Compound  Space group  Case  measured  Theory  Calculated widest gap near the Fermi level [eV]  Calculated gap between filled and empty levels [eV]
HfZrO4  Pban  Ta substituting for Zr, 1 in 4  -  DFT-PBE  3.567  0.000
SnGe₂SiO₈  Cmmm  neutral vacancy on the O sublattice (next to 2 Ge and 1 Sn), 24-atom cell  -  PBEsol+D3(BJ)  2.061  2.061
ordered In₀.₅Ga₀.₅P  R3m  -  In0.5Ga0.5P (phase not stated): band gap = 1.86 eV (lattice-matched to GaAs; varies with ordering)  r2SCAN+D3(BJ)  1.259  1.259
paraelectric SbSI  -  Sb-site Si, 1 in 8  undoped SbSI (paraelectric orthorhombic Pnma): band gap = 1.89 eV (single crystal, 300 K, optical absorption spectroscopy)  r2SCAN+D3(BJ)  1.182  1.182
NaZnP  P4/nmm  Cu substituting for Zn, under +3% of biaxial strain in the (001) plane, 1 in 8  -  PBE+D4  0.649  0.000
wollastonite (CaSiO3)  P-1  -  -  HSE06@PBE  6.656  6.656
BeZnO2  P3m1  Cd substituting for Zn, 1 in 9  -  HSE06@PBE  3.692  3.692
PtS₂  -  neutral S-on-Pt antisite in a sheet, under +2% of biaxial strain in its plane, 36-atom cell  -  DFT-HSE06  1.520  1.520